DFT results

HfNbN2 (P-3m1, No. 164), same cell size and shape as HfZrN2 | AM05 | D(E) averaged from about 0.2 eV below to about 0.2 eV above EF 0.250 states/eV per atom
CaSn2Se3 (Immm) | DFT-LDA | mean atomic volume 25.6 Å^3/atom
RbKBr2 (Fm-3m), on the lattice of RbKCl2 | HSE06 hybrid DFT | lowest Γ-point phonon frequency excluding acoustic modes (imaginary reported as negative) 105.1 1/cm
Li2HgSiSe4 (I-42m, No. 121) | GGA-PBEsol | incompressibility 38 GPa
W3MoSe8 (P-6m2) | GFN1-xTB (tight binding) (remark: doubtful: it relaxed to a cell whose proportions differ from the given one's by over 8%; without LO-TO splitting) | highest optical phonon frequency at Γ 310 1/cm
SrCuF4 (I4/mcm, No. 140) | PBEsol+SOC | largest local magnetic moment (spin contribution) 0.690 Bohr magnetons | maximum absolute local orbital moment 0.040 Bohr magnetons
TiInSeS (R3m, No. 160) | GGA-PBEsol | lowest Γ-point phonon frequency excluding acoustic modes (imaginary reported as negative) 10.38 1/cm
TiZrSnS6 (Cm, No. 8), -1.6% (001) biaxial strain | r2SCAN+D3(BJ) | longest Sn bond length in the first coordination shell 2.658 angstrom | perpendicular strain ε⊥ along the (001) normal 1.129 %
CdZn4Se2Te3 (R3m, No. 160) | HSE06 hybrid DFT | lowest Γ-point phonon frequency excluding acoustic modes (imaginary reported as negative) 28.41 1/cm
NaMgAsO4 (I-4, No. 82), at a pressure of 20 GPa | r2SCAN meta-GGA | mean atomic volume 11.2 Å^3/atom
LiYTe2 (I4_1/amd, No. 141) | WC | mean atomic volume 27.9 Å^3/atom
beta-Ga2O3, +1% (001) biaxial strain | GGA-PBEsol | mean atomic volume 10.7 Å^3/atom; vs experiment: unstrained Ga2O3 (C2/m): volume 10.44 Å³/atom (273 K, diffraction)
Ti3RhNi2 (P4/mmm, No. 123) | SevenNet-l3i5 (machine-learned potential) | formation energy per atom -0.55 eV per atom
Ba3Sc4O9 (R-3), +4.5% biaxial strain in the (11-20) plane | DFT-LDA | calculated E_gap 3.15 eV
Mg2Zn2STe3 (Pmm2), +3% uniaxial strain along [100], other dimensions held | GGA-PBEsol | E(ε) − E(0) 5.465 meV per atom | uniaxial tensile stress (negative in compression) 2.042 GPa
Au4MnCu (P2/m, No. 10) | SevenNet-0 (machine-learned potential) | mean atomic volume 16.5 Å^3/atom
MgZrAuAg (F-43m, No. 216) | HSE06 hybrid DFT | incompressibility 111 GPa
FeCu4S4 (I-42m, No. 121) | PET-OMat-S (machine-learned potential) | lowest Γ-point phonon frequency excluding acoustic modes (imaginary reported as negative) 76.79 1/cm
Ta3N (P-6m2) | HSE06 hybrid DFT | calculated E_gap 0.00 eV
MoSiC2 (R3m) | TASK | calculated E_gap 0.00 eV
ordered Mg0.5Hg0.5Se (P-4m2, No. 115), +1.2% (001) biaxial strain | PET-OMat-S (machine-learned potential) | mean atomic volume 29.0 Å^3/atom
Sc3Cu3SiGe2 (P-62m, No. 189) | HSE06 hybrid DFT (remark: without LO-TO splitting) | highest optical phonon frequency at Γ 303 1/cm
Li2GeF6 (P-31m, No. 162) | mBEEF (remark: doubtful: it includes the strain energy of another functional's geometry) | formation energy per atom -2.94 eV per atom
RbCdP (P6_3/mmc, No. 194) | r2SCAN meta-GGA | lowest Γ-point phonon frequency excluding acoustic modes (imaginary reported as negative) 45.72 1/cm | Tr(κL)/3 at room temperature 2.442 W/mK | 300 K lattice thermal conductivity (LTC) transverse to the c axis 2.957 W/mK | c-axis lattice thermal conductivity at room temperature 1.413 W/mK | isotopically pure lattice thermal conductivity κ_pure at room temperature, averaged over x, y and z 2.478 W/mK